| compound | symmetry | case | theory | remark | result | lab value |
|---|---|---|---|---|---|---|
| tetragonal O2 Si1 | I-42d, no. 122 | - | hybrid DFT (HSE06) | - | calculated direct band gap 7.11 eV | O2 Si1 (P42/mnm): optical gap = 8.75 eV (single crystal, 290 K, optical absorption threshold) |
| trigonal Co2 Cr1 Li3 O6 | P-3m1, no. 164 | - | r²SCAN+U | - | total magnetic moment per atom 0.00 μ_B/atom | - |
| rhombohedral Pd3 S2 Sn2 | R-3m, no. 166 | - | r²SCAN+rVV10 | - | rigidity modulus 28 GPa; Young's modulus E 76 GPa | - |
| orthorhombic O5 Ru2 Y1 | Pnma, no. 62 | nonmagnetic calculation | r²SCAN+rVV10 | - | E_f -2.00 eV/atom | - |
| triclinic Bi2 Fe1 O5 | P1, no. 1 | - | r²SCAN+U+rVV10 | the magnetic order is undecided | total magnetic moment per atom 0.17 μ_B/atom | - |
| tetragonal Au1 Sb5 Ti3 | P4/mbm, no. 127 | - | r²SCAN+rVV10 | the magnetic order is undecided | maximum atomic magnetic moment μ_max 0.33 μB; saturation magnetization 0.00 T; abs((N_↑ − N_↓)/(N_↑ + N_↓)) at E_F 0.00 %; lowest energy among non-FM spin configurations, referenced to FM -1 meV per magnetic atom | - |
| Y4MoFe7Si8 | C2 | - | DFT (r2SCAN) | - | total magnetic moment per atom 0.88 μ_B/atom | - |
| CoThCl6 | P21/c | - | r²SCAN+U+rVV10 | the magnetic order is undecided | total magnetic moment per atom 0.38 μ_B/atom | - |
| Ta2Au2Ge | P21/m | - | DFT (r2SCAN) | - | V/N 17.1 Å^3/atom | - |
| tetragonal Li4 N17 Ti8 V4 Zn1 | I4/m, no. 87 | - | DFT (PBEsol) | - | V/N 8.8 Å^3/atom | - |
| orthorhombic C1 Mo2 | Pnnm, no. 58 | - | DFT (r2SCAN) | - | volumetric mass density 9.11 g/cm³; cohesive energy (E_coh) 6.42 eV/atom; density of states at the Fermi energy 0.559 per eV per atom | C1 Mo2 (phase not stated): density = 9.18 g/cm³ (pycnometry); C1 Mo2 (β, hexagonal, P63/mmc): cohesive energy = 7.18 eV per atom (atomization energy from thermochemical data at 298 K) |
| monoclinic Hf1 O4 Tc1 | P2/c, no. 13 | - | DFT (r2SCAN) | - | V/N 11.7 Å^3/atom | - |